{"compound": "lanthanum dititanate", "space_group": "P2₁", "method": "revPBE", "electronic contribution to the dielectric constant": 5.34}
{"compound": "FeAl", "space_group": "Pm-3m", "method": "BLYP", "stiffness matrix element C33 [GPa]": 230, "stiffness matrix element C44 [GPa]": 115, "stiffness matrix element C66 [GPa]": 115}
{"compound": "uranium dioxide", "space_group": "Fm3̄m", "method": "vdW-DF3-opt2", "incompressibility [GPa]": 213, "observed": "bulk modulus = 209 GPa (uraninite, 298 K, adiabatic)"}
{"compound": "chalcopyrite zinc silicon phosphide", "space_group": "I4̄2d", "method": "PBE", "incompressibility [GPa]": 84, "observed": "bulk modulus = 97.5 GPa (powder)"}
{"compound": "Cu2 Rb1 S4 V1", "space_group": "Ama2", "method": "r2SCAN+D3", "unit-cell edge length a [angstrom]": 7.292, "lattice parameter b [angstrom]": 18.051, "lattice parameter c [angstrom]": 5.359, "observed": "a = 7.382, b = 18.187, c = 5.413 Å (293 K, diffraction, on the paper's own axes)"}
{"compound": "Se5 Sn1 Sr2", "space_group": "P2₁2₁2", "system": "after r2SCAN+rVV10 structural relaxation", "method": "r2SCAN0", "theoretical bandgap energy [eV]": 2.59}
{"compound": "C15 ZrZn2", "space_group": "Fd-3m", "method": "SCAN", "unit-cell edge length a [angstrom]": 7.309, "observed": "a = 7.394 Å (MgCu2 type (C15))"}
{"compound": "Na6Si3OS8", "space_group": "P21/c", "method": "B3LYP", "theoretical E_g (direct) [eV]": 4.82}
{"compound": "Ti₂InC MAX phase", "method": "r2SCAN0", "incompressibility [GPa]": 152, "observed": "bulk modulus = 148 GPa (211 MAX phase, hexagonal, powder, 300 K, high-pressure synchrotron XRD in DAC)"}
{"compound": "Gd1 Rh2 Si2", "space_group": "I4/mmm", "method": "r2SCAN+D3", "local spin moment on Gd [Bohr magnetons]": 7.14}
{"compound": "ErBiW2O9", "space_group": "Pnma", "method": "PBEsol", "remark": "4f levels left out", "theoretical E_g (direct) [eV]": 2.96}
{"compound": "dicobalt silicide", "space_group": "Pnma", "method": "MS2", "local spin moment on Co [Bohr magnetons]": 0.76}
{"compound": "RbOs₂O₆ β-pyrochlore", "method": "r2SCANh", "unit-cell edge length a [angstrom]": 10.086, "observed": "a = 10.108 Å (2 K, diffraction)"}
{"compound": "C15 GdFe2", "space_group": "Fd-3m", "method": "BEEF-vdW", "ΔE_f [eV per atom]": -0.07, "observed": "formation enthalpy = -34.79 kJ/mol (298 K, solution calorimetry in molten Al)"}
{"compound": "Ba5 O15 Ta4", "space_group": "P3̄m1", "method": "rev-vdW-DF2", "ΔE_f [eV per atom]": -3.23}
{"compound": "monoclinic gallium telluride", "system": "after r2SCAN+rVV10 structural relaxation", "method": "B3LYP", "remark": "it relaxed far from the starting structure", "theoretical bandgap energy [eV]": 2.00, "observed": "band gap = 1.69 eV"}
{"compound": "HT-lithium cobalt oxide", "method": "revPBE+D3", "unit-cell edge length a [angstrom]": 2.823, "lattice parameter c [angstrom]": 13.741, "observed": "a = 2.82, c = 14.06 Å (layered)"}
{"compound": "cubic silicon diphosphide", "method": "r2SCANh", "unit-cell edge length a [angstrom]": 5.709, "observed": "a = 5.705 Å (pyrite)"}
{"compound": "2H-molybdenum diselenide", "method": "revPBE+D3", "remark": "of the electrons alone, at long wavelengths", "index of refraction (n)": 3.89, "optical birefringence": 0.962, "observed": "refractive index = 4.22, size of the birefringence = 1.44 (layered, uniaxial, at 1550 nm, optically negative, spectroscopic ellipsometry)"}
{"compound": "Fe2Ge3", "space_group": "P-4c2", "method": "OFR2", "cell volume per atom [A^3/atom]": 13.3}
{"compound": "calcite-type gallium borate", "method": "rev-vdW-DF2", "ΔE_f [eV per atom]": -2.25}
{"compound": "B6 Na3 O13 V1", "space_group": "P2₁2₁2₁", "method": "vdW-DF3-opt2", "ΔE_f [eV per atom]": -2.51}
{"compound": "rock-salt RbI", "space_group": "Fm-3m", "method": "revTPSS", "stiffness matrix element C33 [GPa]": 21.6, "stiffness matrix element C44 [GPa]": 2.9, "stiffness matrix element C66 [GPa]": 2.9, "observed": "C44 = 2.79 GPa (NaCl type, single crystal, 298 K)"}
{"compound": "Ba3MgSb2O9", "space_group": "P63/mmc", "method": "r2SCAN", "static dielectric constant κ": 17.2, "observed": "static permittivity = 21.5 (ceramic, at 5.1 GHz)"}